First-principles data

PET-MAD-S 1.6 (machine-learned potential) gives GaAs (space group R-3m) a transverse speed of sound in a polycrystal of 2.675 km/s and an elastic Debye temperature of 310.9 K. When GaAs (F-43m) is measured, the transverse speed of sound is 3.35 km/s (single crystal, 300 K, piezoelectrically active shear mode). When GaAs (zincblende, F-43m) is measured, the Debye temperature is 340 K.
PET-OMat-S+D3(BJ) (machine-learned potential) predicts that In$_2$YAlN$_4$ (space group Ama2, No. 40) has a transverse speed of sound in a polycrystal of 2.967 km/s and an elastic Debye temperature of 404.1 K.
CHGNet 0.3.0 (machine-learned potential) predicts that Ge (germanium) (space group P4$_3$2$_1$2, No. 96) (remark: doubtful: it relaxed to a cell whose proportions differ from the given one's by over 8%) has a transverse speed of sound in a polycrystal of 1.084 km/s and an elastic Debye temperature of 133.0 K. Experimentally, Ge (cubic, Fd-3m) has a transverse speed of sound of 3.207 km/s (0 K). Experimentally, Ge (diamond structure, Fd-3m) has a Debye temperature of 370 K (approximate value).
PBEsol predicts that 4H hexagonal silver (initial structure: P63/mmc) has a transverse speed of sound in a polycrystal of 1.808 km/s and an elastic Debye temperature of 237.6 K. As measured, Ag (Fm-3m) has a transverse speed of sound of 1.6 km/s (isotropic) and a Debye temperature of 220 K (approximate value).
PBE+D3 predicts that In$_2$AlP$_2$As (space group P3m1, No. 156) has a transverse speed of sound in a polycrystal of 2.730 km/s and an elastic Debye temperature of 309.6 K.
PBE gives ordered Sr$_{0.5}$Ca$_{0.5}$HfO$_3$ (space group Cmmm, No. 65) a transverse speed of sound in a polycrystal of 3.722 km/s and an elastic Debye temperature of 515.0 K.
MACE-MPA-0 (machine-learned potential) predicts that ordered Ta$_{0.5}$Nb$_{0.5}$N (space group C2, No. 5) has a transverse speed of sound in a polycrystal of 3.897 km/s and an elastic Debye temperature of 585.1 K.
PET-OMAD-S (machine-learned potential) gives ordered Ta$_{0.5}$Nb$_{0.5}$P (space group Pc, No. 7) (Pc atomic arrangement with 38% mixed pairs) a transverse speed of sound in a polycrystal of 3.339 km/s and an elastic Debye temperature of 443.9 K.
spline MEAM (force field) predicts that silicon-XII (remark: doubtful: this method may have relaxed the cell to another structure than the given one) has a transverse speed of sound in a polycrystal of 6.282 km/s and an elastic Debye temperature of 810.2 K. Experiment gives Si (Fd-3m) a transverse speed of sound of 5.32 km/s (298 K, quasi-isotropic). Experiment gives Si (diamond, Fd-3m) a Debye temperature of 658 K.
r²SCAN gives CsF (cesium fluoride) (space group F-43m, No. 216) a transverse speed of sound in a polycrystal of 0.735 km/s and an elastic Debye temperature of 75.78 K. Experimentally, CsF (Fm-3m) has a Debye temperature of 245 K.
PBE+D3 gives Al$_3$AsSb$_2$ (space group I-4m2, No. 119) a transverse speed of sound in a polycrystal of 2.875 km/s and an elastic Debye temperature of 315.1 K.
PBEsol gives Al$_3$AsP$_2$ (space group P3m1, No. 156) a transverse speed of sound in a polycrystal of 3.923 km/s and an elastic Debye temperature of 469.4 K.
SevenNet-l3i5 (machine-learned potential) predicts that HfTi2N3 (space group P21/m) has a transverse speed of sound in a polycrystal of 3.935 km/s and an elastic Debye temperature of 599.6 K.
PBEsol predicts that tetragonal WSi2 (space group I4/mmm) has a transverse speed of sound in a polycrystal of 4.482 km/s and an elastic Debye temperature of 618.0 K. Experiment gives WSi2 (I4/mmm) a Debye temperature of 625 K (single crystal, from elastic constants, from pulse-echo elastic constants at room temperature).
PBEsol predicts that AgYOS (space group Pmm2, No. 25) has a transverse speed of sound in a polycrystal of 2.561 km/s and an elastic Debye temperature of 325.4 K.
optB88-vdW gives InBPSb (space group R3m, No. 160) a transverse speed of sound in a polycrystal of 2.897 km/s and an elastic Debye temperature of 337.4 K.
PBE predicts that InCu$_7$O$_4$ (space group C2/m, No. 12) has a transverse speed of sound in a polycrystal of 1.178 km/s and an elastic Debye temperature of 163.0 K.
MACE-MPA-0 (machine-learned potential) predicts that LuTaO4 (space group P1) has a transverse speed of sound in a polycrystal of 2.668 km/s and an elastic Debye temperature of 379.9 K.
PBEsol predicts that Sb (antimony) (space group Im-3m, No. 229) has a transverse speed of sound in a polycrystal of 1.864 km/s and an elastic Debye temperature of 210.5 K. When Sb (R-3m) is measured, the transverse speed of sound is 1.73 km/s (293 K). When Sb (rhombohedral, R-3m) is measured, the Debye temperature is 210 K (calorimetric).
PBE gives GaAl$_2$PAs$_2$ (space group I-4m2, No. 119) a transverse speed of sound in a polycrystal of 3.385 km/s and an elastic Debye temperature of 395.2 K.
SCAN gives ordered AlAs$_{0.25}$Sb$_{0.75}$ (space group I-42m, No. 121) a transverse speed of sound in a polycrystal of 2.913 km/s and an elastic Debye temperature of 318.9 K.
PBEsol gives SnSi$_5$C$_6$ (space group P31m, No. 157) a transverse speed of sound in a polycrystal of 6.271 km/s and an elastic Debye temperature of 921.8 K.
PET-OMat-S (machine-learned potential) predicts that TiCrN$_2$ (space group P3m1, No. 156) has a transverse speed of sound in a polycrystal of 4.904 km/s and an elastic Debye temperature of 774.7 K.
PBE predicts that TaW (space group Cmmm, No. 65) (in the HfW lattice) has a transverse speed of sound in a polycrystal of 1.788 km/s and an elastic Debye temperature of 227.2 K.